Simulation summary

HSE06 hybrid DFT gives tetragonal Ni3Pt4Cu in P4/mmm (pressurized to 2.5 GPa) (remark: doubtful) a V/N of 13.4 Å3/atom. PET-OMat-S (machine-learned potential) predicts that orthorhombic In3AlP3As in Amm2 has a V/N of 25.6 Å3/atom. GGA-PBEsol predicts that LaRu2AsP in I4mm has a V/N of 17.6 Å3/atom. GGA-PBEsol gives orthorhombic WAlO4 in Cmmm a V/N of 9.9 Å3/atom. In experiments on WAlO4 (C2/m), the volume is 9.78 Å³/atom (diffraction). r2SCAN meta-GGA gives orthorhombic Sr2CoAuIn4 in Amm2 a V/N of 24.8 Å3/atom. vdW-DF-C09 predicts that AgCu2LaBi2 in P-3m1 has a V/N of 22.0 Å3/atom. r2SCAN+D3(BJ) predicts that trigonal Ga8Se5S3 in P3m1 has a V/N of 23.4 Å3/atom. HSE06 hybrid DFT predicts that V3WC4 in P4/mmm has a V/N of 9.1 Å3/atom. optB88-vdW predicts that monoclinic TiSi3O8 in P2/m (biaxially strained by +1% in the (001) plane) has a V/N of 8.8 Å3/atom. GGA-PBEsol gives V6GeSi in Pm-3 (at 6 GPa) a V/N of 12.5 Å3/atom. GGA-PBEsol predicts that SrBiCuS2Se in Cmcm has a V/N of 23.3 Å3/atom. r2SCAN meta-GGA predicts that orthorhombic Fe14AlSn in Cmmm has a V/N of 12.4 Å3/atom. r2SCAN meta-GGA gives hexagonal Mg2ZnBN3 in P6_3/mmc (biaxially strained by -2.25% in the (0001) plane) a V/N of 11.7 Å3/atom. PET-OMat-S (machine-learned potential) predicts that Ca2NiO3F in P4/nmm has a V/N of 12.4 Å3/atom. PET-OMAD-S (machine-learned potential) gives tetragonal Ta2WGe2 in P4/mbm (biaxially strained by +1.5% in the (001) plane) a V/N of 16.0 Å3/atom. r2SCAN+D4 predicts that rhombohedral Ga2SeS in R3m has a V/N of 23.1 Å3/atom.